Task: estimate the PBEsol result for Ga substituting for Nb (3-fold site) in Ba5Nb4O15 (P-3m1) (1 in 4).
Answer: substitution energy 7.85 eV

Task: estimate the GAM result for the monoclinic Ca2Ni2Ga3 (001) surface (C2/m) (12.3 Å thin film).
Answer: theoretical band gap 0.00 eV

Task: estimate the r²SCAN result for the neutral hafnium vacancy (V_{Hf}) (next to 4 Se and 2 Te) in a sheet of HfSeTe (27-atom host supercell) (remark: doubtful).
Answer: ionization energy 5.49 eV

Q: What does PBEsol give for tetragonal BaAg2Al2 (P4/nmm)?
A: The density of states within about 0.4 eV of the Fermi level is 0.628 states/eV per atom.

Q: What does PET-OMat-S (machine-learned potential) give for neutral bismuth on the gold site (Bi_{Au}) (site 2 of 2) in triclinic Au4In10Bi (P-1) (30 atoms per supercell, pure elements as reference)?
A: The formation energy is 1.28 eV.

Task: estimate the SCAN+rVV10 result for the rhombohedral IrRh2In4 (10-11) surface (R-3m) (11.5 Å thin film).
Answer: theoretical band gap 0.00 eV

Task: estimate the GW (G0W0 from PBE) result for substitutional cadmium on the mercury site (Cd_{Hg}) (site 2 of 4) in monoclinic Hg4BiS2Cl5 (P21) (1 out of 8).
Answer: theoretical widest gap near the Fermi level 3.607 eV and theoretical gap between filled and empty levels 3.607 eV
As measured, undoped Hg4BiS2Cl5 (P21) has a band gap of 2.52 eV (powder, diffuse reflectance).

Task: estimate the SOGGA result for CoPSe (Pbca).
Answer: volume 14.0 Å³ per atom

Task: estimate the PBEsol result for substitutional rhenium on the vanadium site (Re_{V}) in A15-type V3Ge (1 out of 24).
Answer: substitution energy -0.31 eV

Task: estimate the PBEsol result for neutral rhodium on the palladium site (Rh_{Pd}) in delafossite RhPdO2 (28-atom host supercell).
Answer: density of states within about 0.4 eV of the Fermi level 0.422 states/eV per atom

Q: What does PBEsol give for Ba6ScAl3O12 (Amm2)?
A: The volume is 15.1 Å³ per atom.

Q: What does r²SCAN give for tetragonal TiTa2NbC4 (P4/mmm)?
A: The lattice constant a is 3.142 Å and the lattice constant c is 8.854 Å.